Q: What does PBEsol give for a sheet of Hf2TiSnS8 (+0.8% biaxial strain in its plane)?
A: The E_strain is 1.173 meV/atom and the mean in-plane 2D stress (positive = tensile) is 0.725 N/m.

Task: estimate the PBEsol result for HgMg2S2Se [P3m1, #156].
Answer: min. optical phonon freq. at Γ (imag. as negative) 32.05 cm-1

Task: estimate the SevenNet-l3i5+D3(BJ) (machine-learned potential) result for Sn3Ge3N8 [Pm].
Answer: min. optical phonon freq. at Γ (imag. as negative) 61.63 cm-1

Q: What does PET-OMAD-S (machine-learned potential) give for NiAs-type NiBi [P63/mmc] (-2% uniaxial strain along [0001])?
A: The average volume per atom is 18.8 Å^3/atom.

Task: estimate the r2SCAN result for Hf2Si3C3Sn2 [R3m, #160].
Answer: density of electronic states g(E) within roughly 0.2 eV on either side of the Fermi level 0.281 states/eV per atom

Q: What does SevenNet-0 (machine-learned potential) give for Heusler VNi2Sn [Fm-3m]?
A: The second-order elastic constant C11 is 91.59 GPa, the second-order elastic constant C12 is 136.1 GPa and the second-order elastic constant C44 is -21.30 GPa.

Q: What does r2SCAN give for an atomically thin sheet of GeSc2Se2Te2 (remark: doubtful: it includes the strain energy of another functional's geometry)?
A: The ΔH_f is -1.13 eV/atom.

Task: estimate the PBEsol result for Ta3Zr2CrN6 [P3m1, #156] (at the lattice parameters of Ta3Mo2CrN6).
Answer: density of electronic states g(E) within roughly 0.4 eV on either side of the Fermi level 0.410 states/eV per atom

Task: estimate the r2SCAN result for cubic cesium cadmium chloride.
Answer: density 4.003 g/cm3, mean nearest-neighbor separation 2.850 angstrom, a-axis lattice constant 5.264 angstrom and ⟨d⟩ from the Cl site to its 2 NNs 2.632 angstrom
Experimentally, CsCdCl3 (Pm-3m) has a = 5.2 Å (diffraction). Experimentally, CsCdCl3 (P63/mmc) has a density of 3.96 g/cm³ (single crystal, measured density).

Task: estimate the PW91 result for Ag5CuGe2 [Pmm2, #25].
Answer: ΔH_f 0.11 eV/atom

Q: What does r2SCAN+D3(BJ) give for WMo2VS8 [Imm2]?
A: The maximum first-shell bond length around sulfur is 2.401 angstrom.

Task: estimate the PBE0@PBE result for tetragonal barium peroxide [I4/mmm, #139].
Answer: calculated energy gap 4.72 eV

Q: What does LDA give for an atomically thin sheet of gallium selenide (GaSe) (biaxially strained in plane by +4%)?
A: The min. optical phonon freq. at Γ (imag. as negative) is 54.99 cm-1.

Q: What does PBE+D3 give for BiSb7Te12 [R3m]?
A: The average volume per atom is 33.0 Å^3/atom.

Task: estimate the r2SCAN result for TmNiSb [F-43m, #216].
Answer: net magnetization 0.62 μ_B/atom

Q: What does PBEsol give for manganese dioxide (MnO2) [Pnnm, #58] (+3% uniaxial strain parallel to [001])?
A: The average volume per atom is 9.1 Å^3/atom.
Experimentally, unstrained MnO2 (P42/mnm) has a volume of 9.25 Å³/atom (diffraction).

Q: What does PBE give for InGa2N3 [P63mc, #186] (under biaxial strain of -0.5% in the (0001) plane)?
A: The strain component in the direction normal to (0001) is 0.255 %.

Task: estimate the LDA result for Si5Ge3Sn2 [R3m, #160].
Answer: second-order elastic constant C33 145.2 GPa, second-order elastic constant C44 34.11 GPa, Voigt-Reuss-Hill Poisson ratio ν_VRH 0.284, Vickers hardness (empirical model) 5.460 GPa, longitudinal acoustic velocity (polycrystalline average) 5.216 km s⁻¹ and transverse elastic wave velocity in the polycrystal 2.865 km s⁻¹

Task: estimate the SevenNet-l3i5+D3(BJ) (machine-learned potential) result for In5Ga3Te3Se5 [Cm, #8] (-3% uniaxial strain parallel to [010]).
Answer: average volume per atom 29.7 Å^3/atom

Task: estimate the MS2 result for Li2ZrN2 [P-3m1] (remark: without LO-TO splitting).
Answer: highest optical phonon frequency at Γ 636 cm-1

Task: estimate the SevenNet-l3i5 (machine-learned potential) result for GeSn2N4 [P21/m, #11].
Answer: average volume per atom 15.8 Å^3/atom

Task: estimate the r2SCAN+rVV10 result for CuAu-I ordered GaInAs2 [P-4m2] (at 1.5 GPa).
Answer: average volume per atom 24.7 Å^3/atom

Task: estimate the r2SCAN result for ZrTiSi4 [C2/m, #12] (under biaxial strain of +1% in the (010) plane, other dimensions fixed).
Answer: calculated energy gap 0.00 eV

Q: What does r2SCAN+D3(BJ)-ATM give for berlinite-type gallium phosphate ([1-100]–[0001] shear strain: +4.5%)?
A: The E_strain is 3.041 meV/atom and the shear stress σ_s is 1.732 GPa.

Task: estimate the LDA result for Ga3AlAs4 [P3m1, #156] (P = 4 GPa).
Answer: m_e* 0.10 m0

Task: estimate the PBE result for zinc-blende ZnO (+1.6% uniaxial strain parallel to [111]).
Answer: E_strain 1.364 meV/atom and stress along the uniaxial loading direction (positive for tension) 2.733 GPa

Task: estimate the PET-MAD-S 1.6 (machine-learned potential) result for Na2Li3F5 [I4/mmm, #139].
Answer: min. optical phonon freq. at Γ (imag. as negative) -77.69 cm-1

Q: What does r2SCAN give for Pb6SeTe5 [P-3m1] (+2% uniaxial strain along [11-20])?
A: The hole effective mass (harmonic mean over directions) is 0.130 m0, the E_strain is 2.054 meV/atom and the stress along the uniaxial loading direction (positive for tension) is 0.981 GPa.

Task: estimate the PBEsol result for Nb4Al3C6 [P63/mmc, #194].
Answer: average volume per atom 11.1 Å^3/atom

Task: estimate the GW (G₀W₀@PBE) result for W2Mo2S5Se3 [Pm, #6].
Answer: calculated minimum direct energy gap 1.636 eV

Q: What does r2SCAN give for titanium orthosilicate (TiSiO4) [P21, #4] (remark: doubtful)?
A: The hole effective mass (harmonic mean over directions) is 1.795 m0.

Q: What does PBEsol give for GeSi4C4Sn [Imm2]?
A: The ΔH_f is 0.22 eV/atom.